Simulation summary

Formula	Space group	System	Method	V/N [Å³/atom]	lab value
Al8Cu3Ru	C222, #21	+3.6% (010) biaxial strain	MACE-MPA-0 (machine-learned potential)	15.8	-
WMoTa2Si2C6	Cm, #8	+2.4% (001) biaxial strain	GGA-PBEsol	12.5	-
BiSeI	P21/m, #11	-	optPBE-vdW	37.7	BiSeI (Pnma): volume = 32.34 Å³/atom (293 K, diffraction)
VHf3	Cmcm, #63	-	GGA-PBEsol	19.4	-
AuNb8	I4/mmm, #139	+2% (001) biaxial strain	GFN1-xTB (tight binding)	18.3	-
SnZnCu2S4	Pmn21, #31	-	r²SCAN	19.8	SnZnCu2S4 (I-4): volume = 20.02 Å³/atom (293 K, diffraction)
Li3PO4	P-43m, #215	-	vdW-DF2	10.1	Li3PO4 (Pnma): volume = 9.89 Å³/atom (diffraction)
Mo2V3NbSi2	Pmm2, #25	-	HSE	13.9	-